Compound  Space group  experimental value  Functional  Remark  Result
monoclinic Bi2 O11 V4  C2/m, No. 12  -  PBE+U  -  net magnetization 0.00 μ_B/atom
monoclinic Cr2 Cu1 S4  C2/m, No. 12  Cr2 Cu1 S4 (Fd-3m): volume = 16.88 Å³/atom (diffraction)  SevenNet-0 (machine-learned potential)  not the ground state  V/N 15.2 Å³/atom
CdCl2-type NiCl$_{2}$  -  density = 3.51 g/cm³ (hexagonal), a = 3.48 Å  rVV10  -  density 3.574 g/cm³; average nearest-neighbor distance ⟨d$_{NN}$⟩ 2.419 angstrom; unit-cell parameter a 3.503 angstrom; length of lattice vector c 17.00 angstrom; ⟨d⟩ from the Ni site to its 6 NNs 2.419 angstrom
orthorhombic Hf1 O9 Pb3 Ti2  Cmmm, No. 65  -  SevenNet-l3i5 (machine-learned potential)  -  V/N 13.2 Å³/atom